formula & space group & system & method & remark & result & experiment \\
\hline
Hf3TiO8 & Amm2 & - & PBE0 & - & calculated band-gap energy 5.18 eV & - \\
thortveitite-type In$_{2}$Si$_{2}$O$_{7}$ & - & -2% biaxial strain parallel to (001) & DFT-PBEsol & - & lattice parameter a 6.501 Å; cell parameter along the b axis 8.486 Å; lattice constant c 4.821 Å; volumetric mass density 5.074 g/cm^3; mean nearest-neighbour distance 1.719 Å; shortest Si–neighbor distance in the first coordination shell 1.614 Å & In2Si2O7 (C2/m): a = 6.626, b = 8.604, c = 4.707 Å (single crystal, 300 K, single-crystal X-ray diffraction, on the paper's own axes); unstrained In2Si2O7 (C2/m): density 5112 kg/m³, or 5.112 g/cm³ \\
CuSe & #59 & - & r2SCAN+rVV10 & - & density of states within about 0.2 eV of the Fermi energy 0.441 states/eV per atom; average Fermi velocity 5.288 10⁵ m/s & - \\
Ti$_{2}$NbN$_{3}$ & #164 & - & DFT-r2SCAN & doubtful: it includes the strain energy of another functional's geometry & ΔH$_{f}$ -1.71 eV atom⁻¹ & - \\